Simulation summary

Formula & Symmetry & experimental value & Method & Mean atomic volume [Å³ per atom] \\
\hline
KBO$_2$ & R$\bar{3}$c, rhombohedral & volume = 14.37 Å³/atom (diffraction) & r²SCAN & 14 \\
AgGe$_3$Te$_4$ & Pm, monoclinic & - & r2SCAN+rVV10 & 26 \\
Sr$_3$CuGa$_2$ & C2/c, monoclinic & - & r²SCAN & 30 \\
ScMg$_3$ & Fm$\bar{3}$m, cubic & - & r²SCAN & 22 \\
wurtzite InSb & P6$_3$mc, hexagonal & InSb (F-43m): volume = 34.12 Å³/atom (diffraction) & r2SCAN+rVV10 & 35 \\
Hf3InN & Cmcm & - & r2SCAN+rVV10 & 18 \\
Ba$_2$Nb$_2$O$_7$ & Cmcm, orthorhombic & - & HSE06 & 15 \\
Ta$_4$BeAl & P4/mcc, tetragonal & - & r²SCAN & 16 \\